First-principles data

formula  space group  case  measured  theory  remark  result
Mg2NH  R-3m  -  -  HSE12  -  calculated minimum direct band gap 3.563 eV
Tl2HgSiSe4  I-42m  -  -  DFT-HSE06  -  calculated minimum direct band gap 1.470 eV
Sr2ZnPbS4  P2/m  -  -  DD-r2SCANH  -  calculated minimum direct band gap 3.397 eV
Mg2Cd5STe6  R3m  +2.4% (0001) biaxial strain  -  DFT-HSE06  -  calculated minimum direct band gap 1.328 eV; energy relative to the unstrained structure 8.424 meV/atom; mean biaxial stress (tension positive) 1.651 GPa
SnPbS2  Pm  -  -  DFT-HSE06  doubtful: the cells may differ in a second way, such as a distortion that only some of them made, so their differences needn't come from the stated change  calculated minimum direct band gap 1.541 eV
α-SnSe  Pnma  -  smallest direct gap = 1.07 eV (orthorhombic (GeS-type, Pnma), single crystal, 20 K, photoreflectance)  evGW@r2SCAN  -  calculated minimum direct band gap 1.369 eV
H4NF  P-43m  -  -  DFT-r2SCAN  -  calculated minimum direct band gap 7.377 eV
CuAlSnSe4  I-4  +1% (001) biaxial strain  -  HLE17  -  calculated minimum direct band gap 1.231 eV
Pb2Ag2SeTeF2  P4mm  -  -  rSCAN  -  calculated minimum direct band gap 1.665 eV
CuAu-ordered CuInS2  P-4m2  -1.5% (110) biaxial strain  unstrained CuInS2 (chalcopyrite, I-42d): band gap = 1.53 eV  LC-ωPBE  -  calculated minimum direct band gap 6.174 eV; energy relative to the unstrained structure 2.392 meV/atom; mean biaxial stress (tension positive) -1.250 GPa
ZnInNO  Pmc21  -  -  TASK  -  calculated minimum direct band gap 1.093 eV
LaCuHfS4  Imma  -  -  DFT-HSE06  -  calculated minimum direct band gap 1.250 eV